ordered Sc₁.₅In₀.₅N (P6₃/mmc) | PBEsol | bulk modulus 129 GPa
CaPt2AlGe (P4/nmm) | r2SCAN | lattice constant a 4.176 Å | lattice constant c 10.65 Å
MgFe₆Ge₄ (R3̄m) | PBEsol | lattice constant a 4.954 Å | lattice constant c 19.54 Å | density 7.794 g/cm³ | mean distance to the nearest neighbour 2.443 Å | shortest distance between two atoms 2.422 Å
MgPd₆Ga₈ (R3̄) | PBEsol | elastic constant C33 249.5 GPa | elastic constant C44 33.48 GPa | Poisson's ratio (Hill average) 0.341 | longitudinal speed of sound in a polycrystal 4.668 km/s | transverse speed of sound in a polycrystal 2.295 km/s | elastic Debye temperature 303.4 K
MgB₇ (magnesium heptaboride) (Imma), Ga at the B position (site 5 of 5), 1 out of 56 | r2SCAN | lattice constant a 6.019 Å | lattice constant b 10.53 Å | lattice constant c 8.138 Å | mean distance from the doped site to its 6 nearest neighbours 2.048 Å | change in volume per atom 2.423 %
ordered Rb₀.₅K₂.₅As (112̄0) surface (P3m1), 14.4 Å thick layer | HSEsol | computed smallest direct gap 0.331 eV
delta′-dititanium nitride (101) surface (I4₁/amd), 7.4 Å thick layer | r2SCAN+rVV10 | work function 2.92 eV
ordered Sr₂Sb₀.₅As₀.₅ (P4/mmm), Ba at the Sr position, 1 out of 16 | PBEsol | substitution energy 0.01 eV
Sn₂BiSb₃Te₈ (Cm), neutral vacant Te site (site 6 of 8), 42-atom supercell | DD-RSH-CAM | computed gap between filled and empty levels 0.195 eV
CsO₄Br (001) surface (I4₁/amd), 18.5 Å thick layer | MGGAC | ionization energy 7.93 eV
Cs₂MnBr₆ (111) surface (Fm3̄m), 12.2 Å thick layer | r2SCAN+rVV10 | electron affinity 5.43 eV
IrNi₄ (I4/m) | r2SCAN | density of states within about 0.2 eV of the Fermi level 1.196 states/eV per atom | spin polarisation near the Fermi level -55.13 % | largest spin moment on one atom 0.785 μB
CaNi₂In₂ (010) surface (C2/m), 8.0 Å thick layer | HSE06 | density of states within about 0.2 eV of the Fermi level 0.464 states/eV per atom
Ti8In (I4/mmm), (001) surface, 7.8 Å film | vdW-DF-C09 | work function 3.29 eV
β-zinc orthoarsenite | PBEsol | lattice constant a 8.284 Å | lattice constant b 5.191 Å | lattice constant c 15.94 Å | density 4.316 g/cm³ | mean distance to the nearest neighbour 1.831 Å | β of the conventional cell 97.28 °; vs experiment: a = 8.244, b = 5.178, c = 15.822 Å (120 K, X-ray diffraction, on the paper's own axes); Zn3As2O6 (reinerite, Pbam): density 4.27 g/cm³ (specific gravity)
Rb₂NaAsF₆ (Fm3̄m), neutral vacant Na site, 40-atom supercell | PBEsol | mean outward shift of the defect site's first shell of neighbours 0.092 Å | largest shift of a host atom 0.094 Å
Cd₂Zn₃SSe₄ (R3m), neutral vacant Zn site (site 1 of 3), 30-atom supercell | r2SCAN (remark: doubtful: the moment doesn't fit the electron count, so bands are partly filled on this k-mesh) | net spin moment of the cell 0.835 μB | largest spin moment on one atom 0.131 μB
B8 magnesium telluride, Ta at the Mg position, 1 out of 36 | N12 (remark: doubtful: the moment doesn't fit the electron count, so bands are partly filled on this k-mesh) | computed widest gap near the Fermi level 0.506 eV | computed gap between filled and empty levels 0.000 eV; vs experiment: undoped MgTe (phase not stated): band gap 3.6 eV
Hf₂NiGe₂ (001) surface (C2/m), 8.5 Å thick layer | GAM | density of states within about 0.2 eV of the Fermi level 0.978 states/eV per atom
Cu₄CdHgSi₂O₈ (Pm) | PBEsol | formation energy -1.27 eV per atom
EuAuAs (112̄0) surface (P6₃/mmc), 4.4 Å thick layer | HSE06 (remark: doubtful) | electron affinity 3.40 eV
Ru2CoCu4Al (R3m), Pd substituting for Ru (next to 3 Al, 1 Co, 7 Cu and 3 Ru), 1 in 8 | r2SCAN | density of states within about 0.4 eV of the Fermi level 0.500 states/eV per atom | spin polarisation near the Fermi level -11.28 % | net spin moment of the cell 13.09 μB | largest spin moment on one atom 2.114 μB
GeI₂ (germanium diiodide) (R3̄m) | r2SCAN+rVV10 | hole mass (harmonic mean over directions) 1.457 m_e
CuPbF6 (P-1), Ga substituting for Cu, 1 in 4 | PBEsol | net spin moment of the cell 2.074 μB | largest spin moment on one atom 0.669 μB